First-principles data

- ε-Ag3Sn (Pmmn), +2% biaxial strain in the (001) plane: MACE-MPA-0 (machine-learned potential) E<sub>strain</sub> 3.472 meV/atom, avg. in-plane stress (+ = tension) 1.403 GPa
- MnRh2Ga (Fm-3m), -0.75% uniaxial strain along [001]: GGA-PBEsol magnetic moment per atom 1.02 Bohr magnetons per atom
- W2SnMoS8 (P3m1): r²SCAN+rVV10 volume 19.1 Å³ per atom
- CsCaCO<sub>3</sub>F (P-6m2), in the CsSrCO<sub>3</sub>F lattice: HSE theoretical smallest direct gap 5.859 eV
- Ag<sub>6</sub>Ga (C2/m): rev-vdW-DF2 theoretical electronic band gap 0.00 eV
- strontium metagermanate (Pm-3m), under an applied pressure of 10 GPa: HSE theoretical smallest direct gap 3.483 eV [experiment: SrGeO3 (cubic perovskite, Pm-3m) at ambient pressure: smallest direct gap = 3.5 eV]
- Cu<sub>3</sub>VS<sub>3</sub>Se (R3m), uniaxially strained by +1.5% along [11-20]: vdW-DF3-opt2 theoretical electronic band gap 0.92 eV
- Ta<sub>6</sub>CN<sub>5</sub> (P-6m2): optB88-vdW volume 11.1 Å³ per atom
- Al2In2N2PAs (Cm): r²SCAN mean In NN distance 2.248 angstrom, mean Al NN distance 1.936 angstrom
- Ba<sub>2</sub>Lu<sub>2</sub>Ag<sub>2</sub>SeS<sub>5</sub> (Cm): r²SCAN (remark: without LO-TO splitting) highest Γ-point phonon frequency 281 cm⁻¹
- NaK<sub>2</sub>AlF<sub>6</sub> (Fm-3m): r²SCAN (remark: without LO-TO splitting) highest Γ-point phonon frequency 590 cm⁻¹ [experiment: highest zone-centre phonon = 590 cm⁻¹ (infrared band)]
- YMgPt<sub>2</sub>Sb<sub>2</sub> (P-4m2): LDA volume 21.5 Å³ per atom